Calculated properties

Pb4SnSe2Te3 (Imm2, #44), +4.5% (010) biaxial strain by hybrid DFT (HSE06) -> volume 34.7 Å³ per atom
Co-Ni-Sn compound CoNiSn2 (P2_1/m, #11) by hybrid DFT (HSE06) -> volume 16.1 Å³ per atom
GeBi2Te4 (R-3m, #166), biaxially strained by +2% in the (10-10) plane, cell otherwise fixed by rVV10 -> hole mass (harmonic mean over directions) 0.174 m_e, energy relative to the unstrained cell 6.327 meV/atom, mean in-plane stress, positive in tension 1.381 GPa
Cd3SeTe2 (I4/mmm, #139) by DFT (r2SCAN) -> calculated band gap 0.00 eV
Hf3ZrSb2As2 (P-3m1, #164), biaxially strained by +3% in the (10-10) plane, cell otherwise fixed by PET-OMAD-S (machine-learned potential) -> energy relative to the unstrained cell 28.73 meV/atom, mean in-plane stress, positive in tension 6.826 GPa
Ni-Au compound Ni5Au3 (Cmmm, #65) by PBEsol+SOC -> density of states within about 0.2 eV of the Fermi level 1.603 states/eV per atom, largest spin moment on one atom 0.464 μB, largest orbital moment on one atom, in size 0.052 μB
Hf-Ta-Cr compound HfTa3Cr4 (P4/mmm, #123) by DFT (r2SCAN) -> density 12.88 g/cm³, mean distance to the nearest neighbour 2.679 Å, lattice constant a 4.392 Å, lattice constant c 6.211 Å, mean distance from the Cr site to its 8 nearest neighbours 2.690 Å
MgIrRhAl (F-43m) by DFT (PBEsol) -> volume 13.8 Å³ per atom
SrCaN4 (C2), at 6 GPa by optB88-vdW -> density of states within about 0.2 eV of the Fermi level 0.420 states/eV per atom
PuIr3B2 (P6/mmm) by MACE-MPA-0 (machine-learned potential) -> volume 13.6 Å³ per atom
Mg-Rh-Pt compound Mg6Rh2Pt (P-3m1, #164), -1% (0001) biaxial strain by PET-OMAD-S (machine-learned potential) -> energy relative to the unstrained cell 2.070 meV/atom, mean in-plane stress, positive in tension -2.034 GPa
Na4CuP2 (R-3m) by DFT (r2SCAN) -> energy of formation -0.38 eV per atom
C40 tantalum disilicide, +1.5% (0001) biaxial strain by DFT (r2SCAN) -> lattice constant a 4.855 Å, lattice constant c 6.523 Å, density 8.872 g/cm³, mean distance to the nearest neighbour 2.567 Å, shortest distance from Ta to its first shell of neighbours 2.608 Å, longest distance from Ta to its first shell of neighbours 2.878 Å [experimental value: unstrained TaSi2 (P6222): density 9.08 g/cm³; unstrained TaSi2 (hexagonal, P6222): a = 4.78, c = 6.564 Å]
barium niobium tin oxide (Ba3Nb2SnO9) (P-3m1, #164) by vdW-DF3-opt1 -> density of states within about 0.4 eV of the Fermi level 0.291 states/eV per atom
Sc2Se2Te (Immm), +0.5% biaxial strain in the (001) plane by SCAN+rVV10 -> hole mass (harmonic mean over directions) 0.254 m_e, energy relative to the unstrained cell 0.309 meV/atom, mean in-plane stress, positive in tension 0.604 GPa
Co-Sn compound Co7Sn3 (C2/m, #12) by MACE-MPA-0 (machine-learned potential) -> shear modulus (Hill average) 44.25 GPa, Young's modulus (Hill average) 121.7 GPa, Poisson's ratio (Hill average) 0.375, longitudinal speed of sound in a polycrystal 4.818 km/s, transverse speed of sound in a polycrystal 2.156 km/s, elastic Debye temperature 304.8 K
indium gallium aluminum arsenide (InGa3Al3As7) (R3m, #160), -1.5% (0001) biaxial strain by r2SCAN+D4 -> hole mass (harmonic mean over directions) 0.264 m_e, energy relative to the unstrained cell 5.537 meV/atom, mean in-plane stress, positive in tension -2.596 GPa
Pt3SSe2Te3 (P3m1, #156) by r2SCAN+rVV10 -> energy of formation -0.40 eV per atom
Ga6C3N2 (R-3m) by hybrid DFT (HSE06) (remark: doubtful) -> calculated band gap 0.34 eV
magnesium titanium selenide (Mg6TiSe8) (Fm-3m, #225) by DFT (PBEsol) -> bulk modulus 56 GPa
RuO2 (Pa-3) by DFT (r2SCAN) -> lattice constant a 4.844 Å, density 7.777 g/cm³, mean distance to the nearest neighbour 1.983 Å [experimental value: a = 4.859 Å (time-of-flight neutron powder diffraction); RuO2 (tetragonal, P42/mnm): density 6970 kg/m³ (298 K)]
CuPN2 (I-42d, #122) by vdW-DF-cx -> calculated smallest direct gap 1.985 eV
Sc5PSe4 (I4/m), at 4 GPa by hybrid DFT (HSE06) -> density of states within about 0.2 eV of the Fermi level 0.317 states/eV per atom
Cd2Zn4SSe5 (Cm, #8) by Stillinger-Weber (force field) (remark: without LO-TO splitting) -> top optical phonon 417 cm⁻¹
ScPdLiAl (I-4m2) by BEEF-vdW -> density of states within about 0.2 eV of the Fermi level 0.817 states/eV per atom, mean Fermi velocity 3.028 10⁵ m/s, shear modulus (Hill average) 43.55 GPa, Young's modulus (Hill average) 112.2 GPa, elastic constant C11 124.1 GPa, elastic constant C12 70.08 GPa
titanium triselenide (TiSe3) (Cmcm, #63) by TASK -> calculated band gap 0.15 eV
Sr-Zn-In compound Sr6ZnIn (Cmmm, #65) by DFT (PBEsol) -> volume 40.9 Å³ per atom
CoN (F-43m) by rMS-RPBEl -> density of states within about 0.2 eV of the Fermi level 0.747 states/eV per atom, mean Fermi velocity 4.779 10⁵ m/s
Ag2HgSiSe3Te (Cm), -0.75% biaxial strain in the (010) plane by DFT (PBEsol) -> volume 26.2 Å³ per atom
indium gallium magnesium oxide (InGaMgO4) (R3m, #160) by PBEsol+D3 -> elastic constant C33 234.6 GPa, elastic constant C44 63.50 GPa, Poisson's ratio (Hill average) 0.335, longitudinal speed of sound in a polycrystal 6.472 km/s, transverse speed of sound in a polycrystal 3.227 km/s, elastic Debye temperature 474.1 K
Ga2AlPAs2 (Imm2, #44) by DFT (PBEsol) (remark: doubtful) -> mean electronic relative permittivity 11.53, long-wavelength refractive index (mean over directions) 3.396
cerium iron nickel nitride (Ce2FeNiN) (P4/mmm, #123) by DFT (PBEsol) -> lowest optical phonon at the zone centre (negative if imaginary) -62.92 cm⁻¹